First-principles data

TiTaCo₂Ge₂ (titanium tantalum cobalt germanide) in P4mm / r2SCAN / mean atomic volume: 13.9 A^3/atom
SrAgO2 in P4/mmm / HSE06 / mean atomic volume: 14.9 A^3/atom
Ta₄Au intermetallic in Fmmm, -3% biaxial strain in the (010) plane / r2SCAN / mean atomic volume: 17.3 A^3/atom
RuPt2Cd in P4/mmm / optPBE-vdW / mean atomic volume: 16.3 A^3/atom
Cu₂MgSiS₄ in I4̄2m, +2.25% biaxial strain in the (001) plane / LDA / mean atomic volume: 18.0 A^3/atom; vs measured: unstrained Cu2MgSiS4 (Pmn21): volume 18.83 Å³/atom (293 K, diffraction)
Y₂InGaN₄ (yttrium indium gallium nitride) in Amm2 / r2SCAN / mean atomic volume: 15.8 A^3/atom
Ta₃Nb₂Bi intermetallic in Cmmm / HSE06 / mean atomic volume: 18.8 A^3/atom
CoPt3 in Pm-3m, -1.5% biaxial strain in the (001) plane / HSE06 / mean atomic volume: 14.5 A^3/atom; vs measured: unstrained CoPt3 (Pm-3m): volume 14.06 Å³/atom (diffraction)
GaAl₃CdZnO₈ in P1̄ / PBEsol / mean atomic volume: 10.3 A^3/atom
Nb₂W₂GeSi₇ in P4mm / MACE-MPA-0 (machine-learned potential) / mean atomic volume: 14.3 A^3/atom
In₂GaB₂As₅ in Cm / N12 / mean atomic volume: 20.3 A^3/atom
Ge₂Te₂SSe in Cm / HSE06+D3(BJ) / mean atomic volume: 29.7 A^3/atom